Formula; Symmetry; Case; expt.; Method; Remark; Result
Sc4PSe2S; P2/m; I substituting for S, 1 in 4; -; optB88-vdW; -; DOS near EF (about ±0.4 eV) 0.514 states/eV per atom
2H-GaAs; -; palladium-for-gallium substitution, site fraction 1/18; -; BEEF-vdW; doubtful; "total spin moment ms of the cell 0.349 μB; highest spin moment of any atom 0.094 μB"
PtPdCo₆Ti₈; P2/m; -; -; PBEsol; doubtful; ΔEf -0.45 eV/atom
SiO2; I-42d; Au substituting for Si, 1 in 16; undoped SiO2 (phase not stated): band gap 9.0 eV (300 K); SCAN0; -; "calculated largest energy gap near the Fermi level 2.777 eV; calculated energy gap between occupied and unoccupied states 1.718 eV; total spin moment ms of the cell 1 μB; highest spin moment of any atom 0.277 μB"
AgCoBa₂N; P4/mmm; boron-for-nitrogen substitution, site fraction 1/6; -; r2SCAN+SOC; doubtful: it includes the strain energy of another functional's geometry; substitution energy 2.76 eV
Pb₅SnS₃Te₂Se; Cm; -; -; r²SCAN; doubtful; direction-averaged hole mass mh (harmonic mean) 0.223 m₀
Zr₄N₃(100); I4/mmm; 11.4 Å thick; -; PBEsol; -; surface energy per unit area 1.67 J m-2
SnPb₂Se₂Te; P3m1; bismuth-for-tin substitution, site fraction 1/4; -; r²SCAN; -; substitution energy 0.71 eV
Cu₆NiCo; P3m1; -; -; PBEsol; -; "aggregate shear-wave velocity VS 2.652 km s⁻¹; Debye characteristic temperature from elastic data 397.7 K"
MoNbS₂Se₂; Pm; neutral sulfur vacancy defect (site 3 of 4), 24 atoms per supercell, pure elements as reference; -; rVV10; -; energy of formation 3.45 eV
YSi₃; I4/mmm; tungsten-for-yttrium substitution (17-fold site), site fraction 1/8; -; SOGGA; -; substitution energy 3.74 eV
Cu₃NiPt₂(001); I4₁/amd; 22.0 Å thick; -; r²SCAN; -; workfunction 5.26 eV
Sn₂Sc₆O(111); Fm-3m; 20.5 Å thick; -; HSE06; -; workfunction 3.87 eV
Y5Ir2; C2/c; -; -; r²SCAN; -; "lattice parameter a 15.77 Å; lattice parameter b 6.544 Å; c-axis length 7.211 Å; density ρ 7.450 g/cm3; ⟨dNN⟩ 2.791 Å; β (conventional cell) 96.75 degrees"
La2TiIr3Si4; C222; Zn substituting for Si (site 2 of 3), 1 in 12; -; r²SCAN; -; "lattice parameter a 5.925 Å; lattice parameter b 5.924 Å; c-axis length 10.40 Å; ⟨d⟩ from the doped site to its 4 NNs 2.539 Å; change in average atomic volume 0.376 %"
Hf₄CN; I4₁md; oxygen-for-nitrogen substitution, site fraction 1/6; -; r²SCAN; -; substitution energy -1.54 eV
chalcopyrite AlCuTe₂; -; iron-for-copper substitution, site fraction 1/8; undoped AlCuTe2 (I-42d): band gap 2.06 eV; DSH; -; "calculated largest energy gap near the Fermi level 1.904 eV; calculated energy gap between occupied and unoccupied states 1.904 eV; total spin moment ms of the cell 3 μB; highest spin moment of any atom 3.029 μB"
ordered Mg₀.₂Cd₀.₈O; I4/mmm; -; -; r2SCAN+D4; -; calculated E_gap 0.40 eV
Al₂Pd₅La; I4/mmm; neutral lanthanum vacancy defect, 32-site supercell; -; PBEsol; -; DOS near EF (about ±0.4 eV) 0.344 states/eV per atom
BaTeSe₂; P4mm; rubidium-for-barium substitution, site fraction 1/8; -; HSEsol; -; DOS near EF (about ±0.4 eV) 0.192 states/eV per atom
GaCoSc₂; -; (110)-oriented slab, about 9 Å thick, with ruthenium in place of the outermost gallium; -; HSE06; doubtful; workfunction 3.70 eV
ordered Cd₀.₆Zn₀.₄Se₀.₄Te₀.₆(010); Imm2; 8.7 Å thick; -; HSE06; -; calculated lowest direct band-gap energy E_dir 1.995 eV
RhMo₂Ti₂(110); I4/mmm; 8.8 Å thick; -; BEEF-vdW; doubtful: it includes the strain energy of another functional's geometry; surface energy per unit area 2.43 J m-2
CaPdGa2Ge; I4mm; neutral Ca-on-Pd antisite, 25-atom cell, from the pure elements; -; SevenNet-l3i5 (machine-learned potential); -; energy of formation 2.07 eV